Simulation summary

- gallium aluminum nitride GaAlN2 (P3m1, #156), +2% equibiaxial strain in (0001), other strain components zero: r²SCAN calculated E_g 3.11 eV
- HfTiO4 (P-421m), -0.8% biaxial strain in the (110) plane: PET-OMat-S+D3(BJ) (machine-learned potential) elastic strain energy 2.659 meV per atom, average in-plane stress (tensile positive) -4.739 GPa
- Li-Ag compound Li2Ag (P6/mmm, #191): GGA-PBEsol N(E) within ~0.2 eV of E_F 0.364 states/eV per atom, Fermi velocity averaged over the Fermi surface 7.908 10⁵ m/s, G_VRH 15.28 GPa, polycrystalline Young's modulus (Hill) 40.33 GPa, elastic constant C11 54.14 GPa, elastic constant C12 26.74 GPa
- hafnium tungsten titanium oxide Hf2WTiO8 (Cmmm, #65): DFT-LDA lattice parameter along the a axis 6.638 angstrom, lattice parameter b 6.729 angstrom, unit cell dimension c 6.131 angstrom, density 8.691 g/cm^3, average nearest-neighbor distance ⟨d_NN⟩ 1.983 angstrom
- HfVSSe3 (P3m1), -0.5% uniaxial strain along [1-100]: PBE+D3(BJ) V/N 20.9 A^3/atom
- La2Ag2Ge3O10 (I4/mmm, #139): MACE-MPA-0+D3(BJ) (machine-learned potential) lowest zone-centre optic mode frequency (negative when imaginary) 31.85 1/cm
- lutetium orthotantalate (P2_1/c, #14): SevenNet-0 (machine-learned potential) lowest zone-centre optic mode frequency (negative when imaginary) 45.63 1/cm
- MnSb2VO6 (C2/c, #15): PBE+U lattice parameter along the a axis 9.405 angstrom, lattice parameter b 5.950 angstrom, unit cell dimension c 10.21 angstrom, conventional unit-cell parameter β 106.4 degrees
- beta-trilithium antimonide, with the lattice vectors of Li3Bi: GW (G₀W₀@PBE) calculated direct band gap 2.577 eV [expt.: Li3Sb (Fm-3m): smallest direct gap 3.1 eV (film, optical)]
- Ge2N2O (Cc, #9): GGA-PBEsol directionally averaged hole effective mass (harmonic mean) 1.814 m_0
- potassium sodium nickel fluoride KNaNiF4 (I4mm, #107), uniaxial [110] strain of -1%: GGA-PBEsol net spin moment 0.29 μB/atom
- cubic titanium disulphide, +1.5% equibiaxial strain in (001), other strain components zero: GGA-PBEsol average nearest-neighbor distance ⟨d_NN⟩ 2.412 angstrom, d_min(Ti–first shell) 2.412 angstrom, largest Ti–ligand distance in the first coordination shell 2.420 angstrom